We ran DFT-LDA on BeZn5SSe5 (Pm) (at 0.5 GPa) and found that its calculated Eg is 1.42 eV.
When SrSi₂ (P4/nmm) is calculated with DFT-LDA, the calculated Eg is 0.00 eV. When SrSi2 (P4332) is measured, the band gap is 0.04 eV (polycrystal, electrical transport).
We ran rev-vdW-DF2 on ordered Zn₁.₅Hg₀.₅WO₄ (P1) (under uniaxial strain of +1.2% in the [001] direction) and found that its calculated Eg is 1.33 eV.
When Ga₂AlPAs₂ (P3m1) (at 4 gigapascals) is calculated with HSE06 hybrid DFT, the calculated Eg is 1.85 eV.
We ran HSE06 hybrid DFT on Ir (+0.8% biaxial strain parallel to (111)) and found that its calculated Eg is 0.00 eV. In the lab, unstrained Ir (fcc, Fm-3m) shows a band gap of 0 eV (a metal, no gap).
When MgSe (R3m) is calculated with PBEsol+D3, the calculated Eg is 2.69 eV. Experimentally, MgSe (zinc blende, F-43m) has a band gap of 4.05 eV (300 K).
When In4AlSb5 (I-4m2) is calculated with r2SCAN meta-GGA, the calculated Eg is 0.37 eV.
When Ir₂InPb (P4/mmm) (with the lattice vectors of Ir₂InGa) is calculated with AM05, the calculated Eg is 0.00 eV.
When CaIn₂PbIBr₅ (P1) is calculated with DD-r2SCANH, the calculated Eg is 4.51 eV.
We ran HSE06 hybrid DFT on Cu₃Al (P4/mmm) and found that its calculated Eg is 0.00 eV.
When La₂AgNiSb₂ (P6̄m2) is calculated with HISS+SOC, the calculated Eg is 0.00 eV.
When BeCd₂S₃ (P3̄m1) is calculated with r2SCAN meta-GGA, the calculated Eg is 0.79 eV.
We ran HISS on HfTi2FeOs2Al6 (Imm2) and found that its calculated Eg is 0.75 eV.
We ran BEEF-vdW on Ca₃MgO₄ (Cmmm) (under uniaxial strain of -0.8% in the [001] direction) and found that its calculated Eg is 4.06 eV.
We ran rev-vdW-DF2 on Au₃CuAg₂ (C2/m) (under uniaxial strain of +1.5% in the [010] direction) and found that its calculated Eg is 0.00 eV.
We ran revTPSS on Ga₂AlN₂P (P3m1) and found that its calculated Eg is 0.00 eV.
When HfZrTiN₃ (P6̄m2) is calculated with HISS, the calculated Eg is 0.00 eV.
We ran OFR2 on VIr2Zn (P4/mmm) and found that its calculated Eg is 0.00 eV.
When CsIO₃ (Pmn2₁) is calculated with HSE06 hybrid DFT, the calculated Eg is 4.48 eV. When CsIO3 (R3m) is measured, the band gap is 4.2 eV (powder).
When Au₃Sn₆BiSb₂ (C2/m) (uniaxial strain ∥ [001]: +1.5%, transverse dimensions constant) is calculated with HSE06 hybrid DFT, the calculated Eg is 0.00 eV.
We ran SOGGA11-X on InGaAl2N4 (P-42m) (at 2.5 GPa) and found that its calculated Eg is 5.16 eV.
We ran DD-RSH-CAM on Mg2SiGeP3Bi (P1) and found that its calculated Eg is 1.43 eV.
We ran evGW@r2SCAN on Rb2PdClF2Br (Amm2) and found that its calculated Eg is 5.68 eV.
We ran HISS on ordered In₁.₅Ga₀.₅S₂Te (Cm) and found that its calculated Eg is 0.78 eV.
When CaPb₂SnTe₄ (P4/mmm) is calculated with DFT (PBEsol), the calculated Eg is 0.61 eV.
We ran HSE12 on LaPt₂ZnAg (F222) and found that its calculated Eg is 0.00 eV.
We ran HSE06 hybrid DFT on Ca₄Cd (I4/m) and found that its calculated Eg is 0.00 eV.
When ordered CdSe₀.₂₅Te₀.₇₅ (Pm) is calculated with TPSSh, the calculated Eg is 1.25 eV.
When ZrSi₃C₄ (P4̄m2) is calculated with GLLB-SC, the calculated Eg is 1.41 eV.
We ran r2SCAN+SOC on TaWTiC3 (R3) and found that its calculated Eg is 0.00 eV.
We ran QSGW on BaPdTe (F4̄3m) and found that its calculated Eg is 1.61 eV.
We ran BEEF-vdW on LaAg₃Al (Cm) and found that its calculated Eg is 0.00 eV.